Computed values

1. GeSSe in P3m1: PET-OMat-S+D3(BJ) (machine-learned potential) stiffness matrix element C44 7.34 GPa
2. ordered LiTa0.5Nb0.5O3 in P4/m: SevenNet-l3i5 (machine-learned potential) stiffness matrix element C44 60.59 GPa, polycrystalline Poisson's ratio ν (Hill average) 0.235, longitudinal sound velocity v_l (polycrystalline) 7.005 km/s, v_t (polycrystal) 4.123 km/s, Debye temperature from elastic wave velocities 598.4 K
3. InGaAlSb3 in P3m1: PET-OMat-S (machine-learned potential) stiffness matrix element C44 20.46 GPa, polycrystalline Poisson's ratio ν (Hill average) 0.273, Vickers hardness H_V from an empirical formula 3.405 GPa, longitudinal sound velocity v_l (polycrystalline) 3.821 km/s, v_t (polycrystal) 2.134 km/s, Debye temperature from elastic wave velocities 222.2 K
4. LuGaO3 in P63cm: PBEsol stiffness matrix element C44 107.0 GPa, polycrystalline Poisson's ratio ν (Hill average) 0.300, longitudinal sound velocity v_l (polycrystalline) 5.890 km/s, v_t (polycrystal) 3.148 km/s, Debye temperature from elastic wave velocities 460.3 K
5. RbLaHf2O6 in P4/mmm: MACE-MPA-0 (machine-learned potential) stiffness matrix element C44 83.53 GPa
6. delta-titanium(III) nitride: revPBE stiffness matrix element C44 161.6 GPa, polycrystalline Poisson's ratio ν (Hill average) 0.223, longitudinal sound velocity v_l (polycrystalline) 9.853 km/s, v_t (polycrystal) 5.880 km/s, Debye temperature from elastic wave velocities 907.1 K; vs experimental value: C44 = 163 GPa (cubic), Poisson's ratio = 0.25, longitudinal speed of sound = 9.4 km/s (Brillouin scattering), transverse speed of sound = 5.72 km/s (Brillouin scattering), Debye temperature = 636 K (B1, calorimetric, computed per mole of metal atoms only, low-temperature specific heat)
7. ordered CsIn0.5Ga0.5Se2 in I-42m: MACE-MPA-0 (machine-learned potential) stiffness matrix element C44 6.20 GPa, polycrystalline Poisson's ratio ν (Hill average) 0.281, longitudinal sound velocity v_l (polycrystalline) 2.675 km/s, v_t (polycrystal) 1.476 km/s, Debye temperature from elastic wave velocities 150.4 K
8. strontium aluminum niobate in P4/mmm: MACE-MPA-0 (machine-learned potential) stiffness matrix element C44 97.08 GPa
9. ordered GaTe0.25Se0.375S0.375 in P3m1: PET-OMat-S+D3(BJ) (machine-learned potential) stiffness matrix element C44 10.17 GPa
10. SnPbSSe in R3m: LDA stiffness matrix element C44 55.33 GPa, polycrystalline Poisson's ratio ν (Hill average) 0.255, longitudinal sound velocity v_l (polycrystalline) 3.889 km/s, v_t (polycrystal) 2.232 km/s, Debye temperature from elastic wave velocities 252.3 K
11. ordered Si2.5Ge0.5C2 in I-4: PET-OMAD-S+D3(BJ) (machine-learned potential) stiffness matrix element C44 145.9 GPa, polycrystalline Poisson's ratio ν (Hill average) 0.262, Vickers hardness H_V from an empirical formula 15.52 GPa, longitudinal sound velocity v_l (polycrystalline) 9.296 km/s, v_t (polycrystal) 5.278 km/s, Debye temperature from elastic wave velocities 768.5 K
12. Sc2YAlO6 in R3: MACE-MPA-0+D3(BJ) (machine-learned potential) stiffness matrix element C44 86.94 GPa, polycrystalline Poisson's ratio ν (Hill average) 0.281, longitudinal sound velocity v_l (polycrystalline) 7.892 km/s, v_t (polycrystal) 4.359 km/s, Debye temperature from elastic wave velocities 644.4 K
13. Zr3Ge3N8 in R-3m: PET-OMAD-S (machine-learned potential) stiffness matrix element C44 90.39 GPa, polycrystalline Poisson's ratio ν (Hill average) 0.273, longitudinal sound velocity v_l (polycrystalline) 7.677 km/s, v_t (polycrystal) 4.290 km/s, Debye temperature from elastic wave velocities 624.2 K
14. Al2NP in P-4m2: r2SCAN stiffness matrix element C44 97.34 GPa, polycrystalline Poisson's ratio ν (Hill average) 0.262, Vickers hardness H_V from an empirical formula 11.11 GPa, longitudinal sound velocity v_l (polycrystalline) 9.062 km/s, v_t (polycrystal) 5.149 km/s, Debye temperature from elastic wave velocities 694.1 K
15. Ag3Bi2ScSe6 in P-3m1: PET-MAD-S 1.6 (machine-learned potential) stiffness matrix element C44 15.66 GPa, polycrystalline Poisson's ratio ν (Hill average) 0.355, longitudinal sound velocity v_l (polycrystalline) 3.450 km/s, v_t (polycrystal) 1.636 km/s, Debye temperature from elastic wave velocities 190.2 K
16. B7P3Sb4 in R3m: PET-MAD-S 1.6+D3(BJ) (machine-learned potential) stiffness matrix element C44 94.34 GPa, polycrystalline Poisson's ratio ν (Hill average) 0.189, Vickers hardness H_V from an empirical formula 15.81 GPa, longitudinal sound velocity v_l (polycrystalline) 7.265 km/s, v_t (polycrystal) 4.501 km/s, Debye temperature from elastic wave velocities 598.5 K
17. HfMo2N3 in P-3m1: SevenNet-l3i5 (machine-learned potential) stiffness matrix element C44 93.56 GPa
18. ordered Sn0.5Si1.5GeC in P3m1: PET-OMat-S (machine-learned potential) stiffness matrix element C44 54.30 GPa, polycrystalline Poisson's ratio ν (Hill average) 0.245, Vickers hardness H_V from an empirical formula 8.745 GPa, longitudinal sound velocity v_l (polycrystalline) 6.208 km/s, v_t (polycrystal) 3.605 km/s, Debye temperature from elastic wave velocities 460.1 K
19. La3TiO6 in P-62m: SevenNet-l3i5 (machine-learned potential) stiffness matrix element C44 9.06 GPa, polycrystalline Poisson's ratio ν (Hill average) 0.407, longitudinal sound velocity v_l (polycrystalline) 4.870 km/s, v_t (polycrystal) 1.929 km/s, Debye temperature from elastic wave velocities 237.7 K
20. 3C-germanium carbide: PBEsol stiffness matrix element C44 192.7 GPa, polycrystalline Poisson's ratio ν (Hill average) 0.178, Vickers hardness H_V from an empirical formula 22.91 GPa, longitudinal sound velocity v_l (polycrystalline) 8.091 km/s, v_t (polycrystal) 5.066 km/s, Debye temperature from elastic wave velocities 727.9 K
21. Fe2PtPd in P4/mmm: MACE-MPA-0 (machine-learned potential) stiffness matrix element C44 99.74 GPa, polycrystalline Poisson's ratio ν (Hill average) 0.310, longitudinal sound velocity v_l (polycrystalline) 4.832 km/s, v_t (polycrystal) 2.536 km/s, Debye temperature from elastic wave velocities 349.9 K
22. platinum dialuminide in Fm-3m, on the lattice of PtIn2: PBE stiffness matrix element C44 30.17 GPa, longitudinal sound velocity v_l (polycrystalline) 3.231 km/s, v_t (polycrystal) 2.081 km/s, Debye temperature from elastic wave velocities 241.1 K
23. niobium(III) nitride in Fm-3m, at 9 GPa: MS2 stiffness matrix element C44 76.92 GPa, polycrystalline Poisson's ratio ν (Hill average) 0.330, longitudinal sound velocity v_l (polycrystalline) 8.135 km/s, v_t (polycrystal) 4.098 km/s, Debye temperature from elastic wave velocities 621.9 K; vs experimental value: NbN (Fm-3m) at ambient pressure: C44 = 117 GPa (295 K, neutron scattering), Poisson's ratio = 0.26 (sound velocity), Debye temperature = 363 K (calorimetric, heat capacity); NbN (hexagonal epsilon-NbN, P63/mmc) at ambient pressure: longitudinal speed of sound = 8.77 km/s (ceramic, 300 K, ultrasonic interferometry), transverse speed of sound = 4.91 km/s (ceramic, 300 K, ultrasonic interferometry)
24. VIrSi in P-62m: PET-OMat-S (machine-learned potential) stiffness matrix element C44 92.55 GPa, polycrystalline Poisson's ratio ν (Hill average) 0.315, longitudinal sound velocity v_l (polycrystalline) 5.399 km/s, v_t (polycrystal) 2.806 km/s, Debye temperature from elastic wave velocities 387.9 K
25. cubic zirconium(III) nitride: r2SCAN stiffness matrix element C44 124.1 GPa, polycrystalline Poisson's ratio ν (Hill average) 0.252, longitudinal sound velocity v_l (polycrystalline) 8.093 km/s, v_t (polycrystal) 4.662 km/s, Debye temperature from elastic wave velocities 671.9 K; vs experimental value: C44 = 138 GPa (295 K, neutron scattering), Poisson's ratio = 0.22 (sound velocity), Debye temperature = 515 K (calorimetric)
26. TaWCo6 in P4/mmm: PET-OMat-S (machine-learned potential) stiffness matrix element C44 169.3 GPa, polycrystalline Poisson's ratio ν (Hill average) 0.267, longitudinal sound velocity v_l (polycrystalline) 5.665 km/s, v_t (polycrystal) 3.194 km/s, Debye temperature from elastic wave velocities 464.5 K
27. InSbNAs in P3m1: PBEsol stiffness matrix element C44 24.17 GPa, polycrystalline Poisson's ratio ν (Hill average) 0.371, longitudinal sound velocity v_l (polycrystalline) 4.054 km/s, v_t (polycrystal) 1.835 km/s, Debye temperature from elastic wave velocities 218.9 K
28. Li2ScTaIr4 in R-3m: MACE-MPA-0 (machine-learned potential) stiffness matrix element C44 70.34 GPa
29. TiVMoC2 in R3m: PET-OMAD-S (machine-learned potential) stiffness matrix element C44 73.05 GPa, polycrystalline Poisson's ratio ν (Hill average) 0.305, longitudinal sound velocity v_l (polycrystalline) 7.403 km/s, v_t (polycrystal) 3.922 km/s, Debye temperature from elastic wave velocities 588.8 K
30. RhCo in P3m1: PET-OMat-S (machine-learned potential) (remark: not the ground state) stiffness matrix element C44 92.46 GPa, polycrystalline Poisson's ratio ν (Hill average) 0.272, longitudinal sound velocity v_l (polycrystalline) 5.778 km/s, v_t (polycrystal) 3.235 km/s, Debye temperature from elastic wave velocities 459.4 K
31. Ti2TaRu3 in P4/mmm: PET-OMAD-S (machine-learned potential) stiffness matrix element C44 89.87 GPa, polycrystalline Poisson's ratio ν (Hill average) 0.320, longitudinal sound velocity v_l (polycrystalline) 5.546 km/s, v_t (polycrystal) 2.852 km/s, Debye temperature from elastic wave velocities 389.2 K
32. InSbI6 in R3: PET-MAD-S 1.6+D3(BJ) (machine-learned potential) stiffness matrix element C44 6.63 GPa, polycrystalline Poisson's ratio ν (Hill average) 0.224